| Compound | Symmetry | Case | Functional | Result | measured |
|---|---|---|---|---|---|
| orthorhombic ordered Hf0.75Ti0.25S2 | Cmmm, orthorhombic | - | DFT (LDA) | V/N 18.2 A^3/atom | - |
| B2 MnZn | Pm-3m | -0.8% biaxial strain in the (001) plane | DFT (PBE) | V/N 13.8 A^3/atom | unstrained MnZn (Pm-3m): volume = 14.47 Å³/atom (diffraction) |
| rhombohedral ordered Mg0.5Hg0.5Se | R3m, rhombohedral | -0.8% (0001) biaxial strain | vdW-DF-C09 | E_strained − E_unstrained 0.852 meV atom⁻¹; mean biaxial stress (tension positive) -0.605 GPa | - |
| trigonal ScInYN3 | P-3m1, trigonal | +1.5% (0001) biaxial strain | DFT (PBE) | strain component in the direction normal to (0001) -0.744 % | - |
| rhombohedral Nb7Co6 | R-3m, rhombohedral | +1% uniaxial strain parallel to [0001] | DFT (PBEsol) | V/N 13.9 A^3/atom | - |
| cubic SnS2O6 | Pa-3, cubic | - | SevenNet-l3i5 (machine-learned potential) | ΔEf -1.23 eV atom⁻¹ | - |
| orthorhombic ZrGeO4 (zirconium germanate) | Cmmm, orthorhombic | - | MACE-MPA-0 (machine-learned potential) | V/N 11.5 A^3/atom | ZrGeO4 (I41/a): volume = 10.41 Å³/atom (diffraction) |
| cubic zirconium carbide | - | - | RPBE | V/N 13.2 A^3/atom | volume = 12.98 Å³/atom (298 K, diffraction) |